DFT results

Calculations on Ni₃Pt₄ [R3, No. 146] with GGA-PBEsol yield a net spin moment of 0.5 μB per atom.
Calculations on RhIr₂ [Immm, No. 71] with r²SCAN yield a spin polarization P of the electric current (P < 0 for minority spin) of 0.00 %, a minimum plasma energy ħω_p over all directions of 7.98 eV, a largest principal plasma frequency of 9.12 eV, a ρλ of 4.7 10⁻¹⁶ Ω m², a resistivity times electron mean free path along the axis where the product is smallest of 4.0 10⁻¹⁶ Ω m² and a ρ × λ (worst-case axis) of 5.2 10⁻¹⁶ Ω m².
Calculations on tetragonal lithium yttrium fluoride (ion: F, by: vacancy, directions: 3) with a search for hops corrected in HSE06 (with a learned potential, which alone relaxed some or all structures) yield an activation energy for fluorine migration in all three dimensions by the vacancy mechanism, calculated with HSE06 of 0.45 eV.
With derived from a search for surface states (r2SCAN), we obtain for YSc₃O₆ [P2₁/m, No. 11] a fraction of the bulk semilocal band gap retained at the surface of 88 %.
With r²SCAN, we obtain for the (103) surface plane of RuRh₂ [I4/mmm, No. 139] an E_ad of F using r²SCAN of -0.316 eV.
With r²SCAN, we obtain for U₂IrC₂ [I4/mmm, No. 139] a net spin moment of 0.5 μB per atom.
Calculations on the (112̄0) surface plane of Hf₃Se₄ [P6₃/m, No. 176] (slab: large) with r²SCAN yield an E_ad of H using r²SCAN of -1.23 eV.
Calculations on barium thorium oxide (BaThO₃) [Pnma, No. 62] with r²SCAN yield a ΔH_f of -3.6 eV per atom.
With r²SCAN, we obtain for the (10-10) surface of Sc2InS [P63/mmc] (remark: on (10−10), with the saddle 0.14 eV below the gas) a r²SCAN barrier height E_b for dissociative chemisorption of gaseous NH₃ of 0.00 eV.
Calculations on the (0001) surface plane of SrZrTeO₆ [P312, No. 149] with HSE06, as a correction to r2SCAN yield an E_vac − E_C (HSE06) of 1.64 eV and an IP (HSE06) of 6.22 eV.
With DD-RSH-CAM with spin-orbit coupling, we obtain for defect chalcopyrite cadmium gallium sulfide a calculated band gap of 3.9 eV. Experimentally, CdGa2S4 (I-4) has a band gap of 3.44 eV.
Calculations on the (111) surface plane of Cu3Au-type TiIr₃ with RPA, on RPBE's structures yield a CO adsorption energy E_ads calculated within the random-phase approximation (RPA) of -1.79 eV.
With r²SCAN, we obtain for BiCu₁₆In₈Al₇Se₁₆S₁₆ [P1, No. 1] a lightest principal electron mass of 0.20 m_e, a largest principal value of the conduction-band effective mass tensor of 0.22 m_e, an energy of the next band above the CBM at the same k-point, relative to the CBM of 0.64 eV, a smallest splitting between the lowest and next conduction bands near the conduction band minimum of 0.55 eV, an absolute CBM offset between spin channels of 0.00 eV and a minimum eigenvalue of the hole effective-mass tensor of 1.87 m_e.
With r²SCAN, we obtain for the (100) surface plane of Lu₂MgS₄ [Fd3̄m, No. 227] a ΔE_ads(H₂O) with the XC functional of this run of -1.48 eV.
Calculations on Mo₃Co₂N [P4₁32, No. 213] with r²SCAN yield a bulk modulus K of 279 GPa.
With HSE, we obtain for Sr₃Si₂As₄ [C2/c, No. 15] a calculated band gap of 1.5 eV.